{"compound": "monoclinic Mg1 S4 Zn3", "space_group": "C2/m", "method": "GGA-PBEsol", "computed band gap [eV]": 0.3, "experimental value": "Zn0.75Mg0.25S (alloy, P63mc): band gap 3.95 eV (film, 300 K, optical transmission)"}
{"compound": "rhombohedral RbIrF6 (rubidium hexafluoroiridate(V))", "space_group": "R-3m", "system": "lattice fixed to that of KIrF6", "method": "mTASK", "computed band gap [eV]": 0.5}
{"compound": "hexagonal MnP2 (manganese diphosphide)", "space_group": "P6/mmm", "method": "HSE", "remark": "not the ground state", "computed band gap [eV]": 0.0}
{"compound": "tetragonal Cu3 Hf2 Rh1", "space_group": "P4mm", "method": "r²SCAN", "computed band gap [eV]": 0.0}
{"compound": "tetragonal Cs4 Cu1 K1 O2 S1", "space_group": "P4/mmm", "method": "GGA-PBEsol", "computed band gap [eV]": 0.9}
{"compound": "tetragonal N1 Sn2 Y4", "space_group": "I4/mmm", "method": "r²SCAN", "computed band gap [eV]": 0.0}
{"compound": "tetragonal B2 N1 P1", "space_group": "P-4m2", "system": "+2.4% (001) biaxial strain", "method": "HSE06@PBE", "computed band gap [eV]": 1.3}
{"compound": "PbGe9Si2", "space_group": "P3m1", "method": "WC", "computed band gap [eV]": 0.0}
{"compound": "orthorhombic Mo2 P1 Sn1", "space_group": "Pmn21", "system": "lattice fixed to that of Mo2AsP", "method": "HSE", "computed band gap [eV]": 0.0}
{"compound": "hexagonal Rh3 Sn2 Sr1", "space_group": "P6mm", "system": "lattice fixed to that of CaRh3Sn2", "method": "DFT-LDA", "computed band gap [eV]": 0.0}
{"compound": "rhombohedral Ge1 Sb1 Si6", "space_group": "R3", "method": "HSE", "computed band gap [eV]": 0.0}
{"compound": "monoclinic NiAs2 (nickel diarsenide)", "space_group": "C2/c", "system": "lattice fixed to that of PdAs2", "method": "M06", "remark": "doubtful", "computed band gap [eV]": 1.6, "experimental value": "unstrained NiAs2 (β, rammelsbergite, marcasite type, Pnnm): band gap 0.05 eV (ceramic, approximate thermal gap from 400-500 K data, sintered sample, resistivity versus temperature)"}
{"compound": "alpha-cristobalite germania", "space_group": "P41212", "system": "uniaxially strained by +2.25% along [100], zero transverse strain", "method": "HSE", "computed band gap [eV]": 5.5, "experimental value": "unstrained GeO2 (rutile, P42/mnm): band gap 4.68 eV (10 K, optical absorption)"}
{"compound": "post-perovskite MgGeO3", "space_group": "Cmcm", "system": "+2% biaxial strain in the (010) plane, other dimensions held", "method": "DD-RSH-CAM", "computed band gap [eV]": 5.9, "experimental value": "unstrained MgGeO3 (Pbca): optical gap 5.68 eV (polycrystal, 295 K, diffuse reflectance)"}
{"compound": "Li2CdGeSe2S2", "space_group": "P1", "method": "HSE", "computed band gap [eV]": 3.2}
{"compound": "monoclinic Ba1 Br2 Cd1 O2 Pb1", "space_group": "Cm", "method": "GGA-PBEsol", "computed band gap [eV]": 2.7}